vdW-DF2 predicts that YB4 (P4/mbm) has a lattice parameter a of 7.155 angstrom and a cell parameter along the c axis of 4.071 angstrom. Experiment gives it a = 7.086, c = 4.012 Å (tetragonal).

BEEF-vdW gives 1T-CrTe₂ a lattice parameter a of 3.873 angstrom and a cell parameter along the c axis of 6.306 angstrom. Experiment gives it a = 3.79, c = 6.1 Å (1T, quoted from earlier experiment).

rVV10 predicts that orthorhombic SnGa₂GeS₆ (Fdd2, no. 43) has a lattice parameter a of 7.312 angstrom, a b of 45.764 angstrom and a cell parameter along the c axis of 11.663 angstrom. Experiment gives it a = 7.229, b = 45.366, c = 11.607 Å (298 K, diffraction, on the paper's own axes).

r2SCAN0 predicts that inverse spinel NiFe2O4 (Imma) has a lattice parameter a of 5.895 angstrom, a b of 5.867 angstrom and a cell parameter along the c axis of 8.281 angstrom.

B3LYP gives orthorhombic V₄Ag₁₁KO₁₆ (Pbca, no. 61) a lattice parameter a of 10.430 angstrom, a b of 18.054 angstrom and a cell parameter along the c axis of 10.849 angstrom.

RPBE predicts that Au has a lattice parameter a of 4.199 angstrom. When Au (Fm-3m) is measured, a = 4.07 Å (fcc, 298 K).

DFT-HSE06 gives lorándite TlAsS₂ a lattice parameter a of 6.318 angstrom, a b of 11.521 angstrom, a cell parameter along the c axis of 12.925 angstrom and an angle between the a and c axes of 105.00 degrees.

revPBE+D3 gives monoclinic La₂O₆S (C2/c, no. 15) a lattice parameter a of 14.378 angstrom, a b of 4.294 angstrom, a cell parameter along the c axis of 8.401 angstrom and an angle between the a and c axes of 107.14 degrees. Experimentally, La2O6S (C2/c) has a = 14.362, b = 4.288, c = 8.391 Å (single crystal, single-crystal diffraction, on the paper's own axes).

DFT-PBE predicts that tetragonal MoBaO₄ has a lattice parameter a of 5.660 angstrom and a cell parameter along the c axis of 12.930 angstrom. As measured, it has a = 5.56, c = 12.76 Å (scheelite).

rVV10 gives monoclinic TiS₃ (P2₁/m, no. 11) a lattice parameter a of 5.046 angstrom, a b of 3.440 angstrom, a cell parameter along the c axis of 8.857 angstrom and an angle between the a and c axes of 96.86 degrees. Experiment gives TiS3 (P21/m) a = 4.968, b = 3.401, c = 8.81 Å (295 K, powder X-ray diffraction, on the paper's own axes).

vdW-DF3-opt2 predicts that K2NiF4-type TiSr₂O₄ has a lattice parameter a of 3.884 angstrom and a cell parameter along the c axis of 12.572 angstrom. Experiment gives it a = 3.876, c = 12.561 Å (tetragonal layered perovskite, powder, from SrCO3 + TiO(OH)2, annealed 1100 C, X-ray diffraction).

DFT (LDA) gives tetragonal SnF₄ (I4/mmm, no. 139) a lattice parameter a of 4.042 angstrom and a cell parameter along the c axis of 7.567 angstrom. In experiments on it, a = 4.044 Å (powder, Guinier-de Wolff X-ray diffraction).